[DFT-PBEsol] Ag2In (Cmcm), (001)-plane biaxial strain: +1.5% (remark: doubtful: the k-mesh, or the interpolation on it, may be too coarse): lowest optical-branch frequency at the BZ center (negative for an imaginary mode) = 66.92 cm-1
[MACE-MPA-0 (machine-learned potential)] SrMo2Si2C (P4/mmm): mean atomic volume = 16.8 Å^3/atom
[SOGGA] LaScO3 (P-6m2): compression modulus = 117 GPa
[PBEsol+D3] TlCu3O2 (P2) (remark: doubtful: the gap is so narrow that the bands may be crossed or inverted): calculated band gap = 0.14 eV
[r2SCAN+SOC] YRuIrSi2 (I-4m2): formation energy = -1.11 eV per atom
[DFT (r2SCAN)] Ca2C4N4Se3S (P1) (remark: doubtful): electron band mass = 1.40 mₑ
[mBEEF] AgGeNO (Pmc21): electron band mass = 0.39 mₑ
[DFT (r2SCAN)] Pb3GeO8 (R-3): mass per unit volume = 9.722 g/cm^3, mean nearest-neighbour (NN) spacing = 2.004 Å, unit-cell edge length a = 7.263 Å, lattice parameter c = 9.222 Å, mean bond length between the Pb site and its 6 nearest neighbours = 2.196 Å
[PET-OMat-S (machine-learned potential)] SrPd2P2 (P4/mmm): mean atomic volume = 18.1 Å^3/atom; vs observed: SrPd2P2 (I4/mmm): volume = 17.48 Å³/atom (diffraction)
[hybrid DFT (HSE06)] Y2Ge2O7 (C2/m), (001)-plane biaxial strain: +2% (remark: doubtful: two programs disagree under PBEsol): lowest optical-branch frequency at the BZ center (negative for an imaginary mode) = 58.72 cm-1
[optB88-vdW] TaB (Cmcm), +0.75% uniaxial strain along [001]: density of states within about 0.2 eV of the Fermi energy = 0.215 states/eV per atom, mean Fermi speed = 6.314 10⁵ m/s, strain energy = 0.832 meV/atom, longitudinal stress in uniaxial tension (+) or compression (−) = 3.325 GPa
[r2SCAN+D4] Mg2AgInS4 (I-42m): electron band mass = 0.24 mₑ
[DFT-PBEsol] L21 Co2FeAl, -2.4% uniaxial strain parallel to [001]: net magnetic moment μ = 1.23 μB/atom; vs observed: unstrained Co2FeAl (Fm-3m): saturation moment per atom = 1.38 μB
[hybrid DFT (HSE06)] Na2PbGeCl6 (R3): mass per unit volume = 2.977 g/cm^3, mean nearest-neighbour (NN) spacing = 2.600 Å, unit-cell edge length a = 7.300 Å, lattice parameter c = 19.53 Å, mean bond length between the Na site and its 6 nearest neighbours = 2.847 Å
[PET-OMAD-S (machine-learned potential)] ordered In0.8Al0.2P (R3m): compression modulus = 69 GPa
[PET-OMat-S (machine-learned potential)] ZrAl2Mn3 (P4/mmm) (remark: doubtful: it relaxed to a cell whose proportions differ from the given one's by over 8%): lowest optical-branch frequency at the BZ center (negative for an imaginary mode) = 123.4 cm-1
[DFT-PBEsol] TiCuZnAl (F-43m): mean atomic volume = 13.9 Å^3/atom
[r2SCAN0] NaZnAsO4 (I-4): calculated smallest direct gap = 6.281 eV
[GAM] Pb4SnS4Se (R-3m), (0001)-plane biaxial strain: +1% (remark: without LO-TO splitting): highest phonon wavenumber at q = 0 (without LO–TO splitting) = 211 cm-1
[hybrid DFT (HSE06)] Cd3In3P3Se2S (Cm): lowest optical-branch frequency at the BZ center (negative for an imaginary mode) = 47.37 cm-1
[r2SCAN+rVV10] PtCu2Al (F-43m): density of states within about 0.2 eV of the Fermi energy = 0.302 states/eV per atom, mean Fermi speed = 10.64 10⁵ m/s
[DFT (r2SCAN)] BaFe2Sb2 (I4/mmm) (remark: not the ground state; doubtful: it relaxed to a cell whose proportions differ from the given one's by over 8%; without LO-TO splitting): highest phonon wavenumber at q = 0 (without LO–TO splitting) = 199 cm-1
[OFR2] InGa4AsBi4 (R3m): density of states within about 0.2 eV of the Fermi energy = 0.128 states/eV per atom
[DFT (r2SCAN)] CdZnSnSe4 (I-4), (001)-plane biaxial strain: +1%: mean atomic volume = 27.7 Å^3/atom
[SevenNet-l3i5 (machine-learned potential)] Zr6PtSb2 (P-62m), (11-20)-plane biaxial strain: +1.2%: strain energy = 2.173 meV/atom, half-trace of the in-plane stress tensor (compression negative) = 1.272 GPa
[hybrid DFT (HSE06)] CdHgZn4Se6 (P3m1): calculated band gap = 1.16 eV
[hybrid DFT (HSE06)] Zn2Ni3As (R-3m) (remark: doubtful: it includes the strain energy of another functional's geometry): formation energy = -0.25 eV per atom
[mBEEF] Sn5C3 (R3m): density of states within about 0.2 eV of the Fermi energy = 0.200 states/eV per atom
[AM05] Sn2Ge3S2Te3 (Cm), +1% uniaxial strain along [100]: calculated band gap = 0.43 eV
[hybrid DFT (HSE06)] TaNb2C (P63/mmc): formation energy = -0.35 eV per atom
[r2SCAN+rVV10] Sn2HfSiO8 (Cmmm): mean atomic volume = 11.0 Å^3/atom
[DFT (r2SCAN)] hexagonal-diamond Ge: mass per unit volume = 5.285 g/cm^3, mean nearest-neighbour (NN) spacing = 2.452 Å, unit-cell edge length a = 3.996 Å, lattice parameter c = 6.600 Å, mean bond length between the Ge site and its 4 nearest neighbours = 2.456 Å; vs observed: Ge (Fd-3m): density = 5.323 g/cm³ (at STP); Ge (P63/mmc): a = 3.986, c = 6.577 Å (nanostructure, synchrotron X-ray diffraction)